First-principles data

wolframite-type TaScO₄
functional: HSE06
low-frequency dielectric constant: 21

CaNiTeO6 (P312)
functional: r2SCAN+U
low-frequency dielectric constant: 10

V₂TlSbO₈ (Pnma)
functional: HSE06
low-frequency dielectric constant: 12

ScPrO₃ (Pnma)
functional: HSE06
low-frequency dielectric constant: 23
observed: ScPrO3 (Pnma): static permittivity 29 (film, along b, microwave microscopy)

Bi₃LuO₆ (R3̄)
functional: HSE06
low-frequency dielectric constant: 32

NiTeO₃ (Pnma)
functional: r2SCAN+U, with HSE06's ε∞
low-frequency dielectric constant: 16

two-layer pseudowollastonite (CaSiO3) (C2/c)
functional: r2SCAN
low-frequency dielectric constant: 9
observed: static permittivity 6.82 (α, ceramic, microwave frequency)

LuLaO₃ (Pnma)
functional: HSE06
low-frequency dielectric constant: 32
observed: static permittivity 22 (perovskite, single crystal)

La4B6O15 (C2/c)
functional: r2SCAN
low-frequency dielectric constant: 14

G-La₂Si₂O₇
functional: r2SCAN
low-frequency dielectric constant: 13

SnTi₃O₈ (P2)
functional: r2SCAN
low-frequency dielectric constant: 44

β-AlCaNaF₆
functional: r2SCAN
low-frequency dielectric constant: 6

Ho₂CaO₄ (Fd3̄m)
functional: HSE06
low-frequency dielectric constant: 13

pseudowollastonite-type SrSiO₃
functional: r2SCAN
low-frequency dielectric constant: 7
observed: static permittivity 7 (approximate value)